Computed values

According to DFT (r2SCAN), K₂MgMoO₂(AsO₄)₂ (100) (#1) (on: cation) (remark: with the H2O split) has an energy change upon H₂O adsorption on a metal or metalloid ion of -3.21 eV.

At the DFT (r2SCAN) level, La₇Ni₃ (#186) shows a crystal density of 6.71 g/cm³, an E_compound − E_competing phases of -7 meV atom⁻¹, a cohesive energy (E_coh) of 4.35 eV atom⁻¹ and an electronic density of states at the Fermi level N(EF) of 0.95 per eV per atom.

At the HSE06+D3 level, SiSe₂ (#137) shows a formation energy of -0.46 eV atom⁻¹. In experiments on SiSe2 (phase not stated), the formation enthalpy is -177.6 kJ/mol (single crystal, 298.15 K, fluorine combustion calorimetry).

According to DFT (r2SCAN), the point defect Nᵢ in In₂Mo₃O₁₂ (#60) has a binding energy of an extra nitrogen atom to the host lattice of -3.12 eV, an effective volume of one added nitrogen atom of -16.8 Å^3 and a change in total magnetic moment of the cell on adding one N atom of 1 μB.

According to hybrid DFT (HSE06), CaY2Se4 (P2/m) has a calculated direct gap Eg^dir of 1.98 eV.

At the DFT (r2SCAN) level, TiNi₇ (#187) shows a total magnetic moment per atom of 0.30 μB per atom.

At the hybrid DFT (HSE06) level, Al₆C₃N₂ (#166) shows a calculated E_gap of 0.44 eV.

According to DFT (r2SCAN), ZnInAsTe (011̄2) (#160) (remark: may be polar) has a surface energy per unit area of 0.64 J/m^2.

According to r²SCANh, orthorhombic Sr₂Ge has a mean atomic volume of 33.7 Å3/atom. As measured, it has a volume of 33.67 Å³/atom (diffraction).

At the DFT (r2SCAN) level, the (0001) surface of Hf2SnC MAX phase (P63/mmc) (remark: on the Hf side of (0001), with the saddle 0.65 eV below the gas) shows a r2SCAN H₂O(g) dissociative chemisorption barrier of 0.00 eV.

At the r²SCANh level, Mg₈Hg₄Zn₄SeS₁₅ (#8) shows a formation energy of -1.14 eV atom⁻¹.

According to r²SCAN+rVV10, Hf₃Ni₄As₄ (#6) has a bulk modulus B0 of 155 GPa.

According to DFT (r2SCAN), PdIn12V3O28 (P1) has a shear modulus G of 65 GPa and an E of 169 GPa.

According to r²SCAN+rVV10, PbBiS₂F (#129) has a crystal density of 7.38 g/cm³, an E_compound − E_competing phases of 5 meV atom⁻¹ and a cohesive energy (E_coh) of 3.68 eV atom⁻¹.

According to DFT (r2SCAN), L12 Pt₃Ga (#221) has a bulk modulus B0 of 240 GPa.

At the r²SCAN+U, scaled to measurement level, CdSiN2 (I-42d) shows a r²SCAN+U emission energy Eem of Mn²⁺ of 2.03 eV.

At the hybrid DFT (HSE06) level, CdAsP (#24) shows a calculated E_gap of 1.15 eV.

At the r²SCANh level, YBi₃Si₆O₁₈ (#143) shows a calculated E_gap of 5.13 eV.

At the DFT (r2SCAN) level, KMg₂Cd₂As₃ (#166) shows a bulk modulus B0 of 39 GPa.

According to r²SCAN+U, zircon ScVO₄ has a bulk modulus B0 of 165 GPa. In experiments on it, the bulk modulus is 178 GPa (zircon, 300 K, high-pressure powder XRD).

At the r²SCAN+rVV10 level, CuCd₂AlSe₄ (#121) shows a formation energy of -0.72 eV atom⁻¹.

At the hybrid DFT (HSE06) level, AgMg2InSe4 (Pmn21) shows a calculated direct gap Eg^dir of 2.24 eV, a calculated Eg^SOC of 2.15 eV, a crystal density of 4.46 g/cm³ and an E_compound − E_competing phases of 5 meV atom⁻¹.

At the DFT (r2SCAN) level, the point defect Hᵢ in Mg₁₄AlSb (#187) shows an effective volume of one added hydrogen atom of 3.7 Å^3 and a change in total magnetic moment of the cell on adding one H atom of 0.00 μB.

At the the study of a defect (r²SCAN+rVV10, along one configuration coordinate) level, Sb on Te's site in Ga7Te10 (R32) shows a defect emission linewidth (FWHM) at T = 300 K of 0.24 eV and a defect Huang-Rhys factor S of 12.1.

At the DFT (r2SCAN) level, ScIr₃B₂ (101̄0) (#191) shows a surface energy per unit area of 2.30 J/m^2.

At the DFT (r2SCAN) level, Pb16Ti15RuO48 (I4mm) shows a crystal density of 7.82 g/cm³, an E_compound − E_competing phases of 10 meV atom⁻¹ and a cohesive energy (E_coh) of 5.68 eV atom⁻¹.

At the DFT (r2SCAN) level, Ga₃O₃(AsO₄) (#160) shows a crystal density of 5.16 g/cm³, an E_compound − E_competing phases of 15 meV atom⁻¹ and a cohesive energy (E_coh) of 4.63 eV atom⁻¹.

According to r²SCAN+rVV10, AgHg₂GaSe₄ (001) (#121) has a valence band maximum below the vacuum level of 5.48 eV.

At the r²SCAN+D4 level, Sb₄SiTe₇ (#164) shows a total magnetic moment per atom of 0.00 μB per atom.

At the hybrid DFT (HSE06) level, FeAl₃₁O₄₈ (#146) shows a calculated E_gap of 4.24 eV.

At the r²SCAN+rVV10 level, BaCdSb₂ (310) (#62) shows a surface energy per unit area of 0.63 J/m^2.

At the DFT (r2SCAN) level, Mn₂Fe₃Al₄ (#139) shows a largest local moment of 3.06 μB, a saturation magnetization of 0.17 T, a Fermi-level spin polarization magnitude of 14 % and an energy of the lowest non-ferromagnetic order relative to the ferromagnetic state of -34 meV per magnetic atom.